{"formula": "Cu₂Ni", "sg": "Immm", "xc": "PBE", "remark": "doubtful", "N(E) within ~0.2 eV of E_F [states/eV per atom]": 0.588}
{"formula": "germanium diselenide (GeSe₂)", "sg": "Fdd2", "case": "(010)-oriented surface, 21.6 Å film", "xc": "PBEsol", "surface energy σ [J/m²]": 0.28}
{"formula": "Zn₅S₃SeTe", "sg": "Imm2", "xc": "PBEsol+D3(BJ)", "remark": "doubtful", "directional harmonic mean hole mass ⟨1/m_h*⟩⁻¹ [m_0]": 0.483}
{"formula": "MgZn5O6", "sg": "Cm", "case": "Ag substituting for Zn (site 5 of 5), 1 in 15", "xc": "revPBE+D3(BJ)", "remark": "doubtful: it includes the strain energy of another functional's geometry", "substitution energy [eV]": 4.11}
{"formula": "Mo₂W", "sg": "Cmmm", "case": "(010)-oriented surface, 19.8 Å film", "xc": "PBEsol", "remark": "doubtful: it includes the strain energy of another functional's geometry", "surface energy σ [J/m²]": 3.43}
{"formula": "Ag₃Au", "sg": "R-3m", "case": "(11-20)-oriented surface, 8.6 Å film", "xc": "MACE-MPA-0 (machine-learned potential)", "surface energy σ [J/m²]": 0.85}
{"formula": "gallium(II) telluride (GaTe)", "sg": "R3m", "case": "two-dimensional crystal, 4 layers", "xc": "LDA", "calculated direct band gap [eV]": 0.718, "measured": "GaTe (P63/mmc): smallest direct gap = 1.45 eV (film, optical transmission)"}
{"formula": "cubic barium tin oxide", "xc": "PBE", "calculated energy band gap [eV]": 0.88, "measured": "band gap = 2.95 eV (cubic perovskite, single crystal, optical transmission)"}
{"formula": "Ti₃HfSi₈", "sg": "C2", "xc": "r2SCAN", "unit-cell parameter a [Å]": 3.562, "lattice parameter b [Å]": 13.84, "lattice parameter c [Å]": 7.166}
{"formula": "Al3NPAs", "sg": "P3m1", "case": "(11-20) surface, 7.3 Å film", "xc": "r2SCAN", "calculated energy band gap [eV]": 1.72}
{"formula": "HfSr₂O₄", "sg": "Pbam", "case": "(010)-oriented surface, 15.5 Å film", "xc": "PBE", "surface energy σ [J/m²]": 1.10}
{"formula": "MoWO₆", "sg": "P2₁/m", "case": "N_{O} (site 6 of 6), 8.33% N", "xc": "r2SCAN", "cell spin magnetic moment [Bohr magnetons]": 1, "highest spin moment of any atom [Bohr magnetons]": 0.616}
{"formula": "zinc blende indium(III) phosphide", "xc": "revPBE+D3(BJ)", "cell volume per atom [A^3/atom]": 25.6, "measured": "volume = 25.27 Å³/atom (diffraction)"}
{"formula": "zinc-blende SiGe", "sg": "F-43m", "case": "(110) surface, 5.9 Å film, hydrogen-capped", "xc": "PBE", "surface formation energy with respect to the bulk and H₂ molecules [J/m²]": 0.229}
{"formula": "PtZrSi₂", "sg": "Pmn2₁", "xc": "LDA", "N(E) within ~0.2 eV of E_F [states/eV per atom]": 0.285}
{"formula": "CuAl", "sg": "P4/mmm", "case": "(110)-oriented surface, 11.8 Å film", "xc": "PBEsol", "surface energy σ [J/m²]": 1.29}
{"formula": "zinc blende boron nitride", "case": "(110)-oriented surface, 6.4 Å film", "xc": "RPBE", "electron affinity (EA) [eV]": 4.14, "measured": "BN (cubic, F-43m): electron affinity = -0.3 eV"}
{"formula": "AlInN₂", "sg": "I-42d", "case": "V_{N} (q = 0), 32-atom cell", "xc": "PBE", "remark": "doubtful", "cell spin magnetic moment [Bohr magnetons]": 0.087, "highest spin moment of any atom [Bohr magnetons]": 0.010}
{"formula": "NiTiGe₂", "sg": "Pmn2₁", "case": "(100)-oriented surface, 3.9 Å film", "xc": "optB88-vdW", "workfunction [eV]": 4.46}
{"formula": "Cd₆S₃SeTe₂", "sg": "P3m1", "xc": "PBE", "unit-cell parameter a [Å]": 4.374, "lattice parameter c [Å]": 21.47}
{"formula": "monoclinic cobalt monogermanide", "sg": "C2/m", "xc": "PBEsol", "N(E) within ~0.2 eV of E_F [states/eV per atom]": 0.528}
{"formula": "Cu₂PdO₄", "sg": "C2/c", "case": "Pd_{Cu} (q = 0), 28-atom cell", "xc": "PBEsol", "mean outward relaxation of the nearest neighbours around the defect [Å]": 0.098, "max. displacement of host atoms [Å]": 0.102}
{"formula": "TaWSe2Te2", "sg": "P-6m2", "case": "Al substituting for W, 1 in 4", "xc": "rev-vdW-DF2", "substitution energy [eV]": 1.45}
{"formula": "TaBiS₂Se₂", "sg": "Cm", "case": "two-dimensional crystal, 2 layers", "xc": "PBE+D3(BJ)", "cleaving energy [J/m²]": 0.45}
{"formula": "In₂Au", "sg": "P4/nmm", "case": "(100)-oriented surface, 5.3 Å film", "xc": "PBE", "N(E) within ~0.2 eV of E_F [states/eV per atom]": 0.407}
{"formula": "ruthenium diselenide (RuSe₂)", "sg": "Pa-3", "case": "(001)-oriented surface, 5.9 Å film", "xc": "PBE", "remark": "doubtful: it includes the strain energy of another functional's geometry", "surface energy σ [J/m²]": 0.92}
{"formula": "4H-silicon carbide", "case": "(10-10)-oriented surface, 8.0 Å film, hydrogen-capped", "xc": "PBEsol+D3(BJ)", "calculated direct band gap [eV]": 2.718, "measured": "bulk SiC (cubic, F-43m): smallest direct gap = 6.0 eV (300 K)"}
{"formula": "hafnium digermanide (HfGe₂)", "sg": "Cmcm", "case": "(001)-oriented surface, 9.4 Å film", "xc": "r²SCAN+rVV10", "N(E) within ~0.2 eV of E_F [states/eV per atom]": 0.317}
{"formula": "Th₃YP₇Cl", "sg": "Pm", "case": "middle pair", "xc": "r2SCAN", "minimum distance between the two chlorine atoms [Å]": 3.921}
{"formula": "GeSiO4", "sg": "C2", "xc": "PBEsol0", "calculated maximum gap around the Fermi energy [eV]": 6.850, "calculated electronic gap between occupied and empty levels [eV]": 6.850}
{"formula": "zirconium pentatelluride (ZrTe₅)", "sg": "Cmcm", "case": "two-dimensional crystal, 1 layer", "xc": "LDA", "workfunction [eV]": 4.57}
{"formula": "manganese monosulfide (MnS)", "sg": "R-3m", "case": "Sb_{Mn}, 1 in 14", "xc": "r2SCAN", "calculated maximum gap around the Fermi energy [eV]": 1.016, "calculated electronic gap between occupied and empty levels [eV]": 0.143}